Computed values

At the HSE12 level, arsenic at the indium position in rh-diindium trioxide (site fraction 1/12) shows a calculated widest gap near the Fermi level of 1.889 eV and a calculated gap between filled and empty levels of 1.889 eV. Measurements on undoped In2O3 (corundum type, R-3c) find a band gap of 3.0 eV (approximate).

According to HSE06, tin at the bismuth position (6-fold site) in MnBi2Te4 [No. 2] (site fraction 1/8) (remark: not the ground state; doubtful: the moment doesn't fit the electron count, so bands are partly filled on this k-mesh) has a calculated widest gap near the Fermi level of 0.604 eV, a calculated gap between filled and empty levels of 0.000 eV, a net spin moment of the cell of 19.5 μB and a largest spin moment on one atom of 4.403 μB. In experiments on undoped MnBi2Te4 (R-3m), the band gap is 0.17 eV (single crystal, 30 K, infrared interband onset).

According to r²SCAN, indium at the tin position (site 1 of 2) in ordered Mg0.5Zn0.5SnAs2 [No. 82] (site fraction 1/10) has a calculated widest gap near the Fermi level of 0.622 eV and a calculated gap between filled and empty levels of 0.000 eV.

At the HSE06 level, a neutral phosphorus antisite on the aluminum site in InGaAlP3 [No. 9] (36-atom host supercell) shows a calculated widest gap near the Fermi level of 0.944 eV and a calculated gap between filled and empty levels of 0.763 eV.

At the r2SCAN-L level, Ruddlesden–Popper Ba3Sn2O7 shows a calculated widest gap near the Fermi level of 2.255 eV and a calculated gap between filled and empty levels of 2.255 eV.

At the SOGGA level, iodine at the astatine position (2-fold site) in a sheet of LaAt3 (site fraction 1/24) shows a calculated widest gap near the Fermi level of 1.814 eV and a calculated gap between filled and empty levels of 1.814 eV.

According to DD-RSH-CAM, rock-salt YN [Fm-3m] has a calculated widest gap near the Fermi level of 1.139 eV and a calculated gap between filled and empty levels of 1.139 eV. Measurements on YN (Fm-3m) find a band gap of 1.5 eV.

According to HISS, a neutral selenium self-interstitial in Rb2PdSe2 [No. 71] (35-atom host supercell) has a calculated widest gap near the Fermi level of 2.254 eV and a calculated gap between filled and empty levels of 2.254 eV.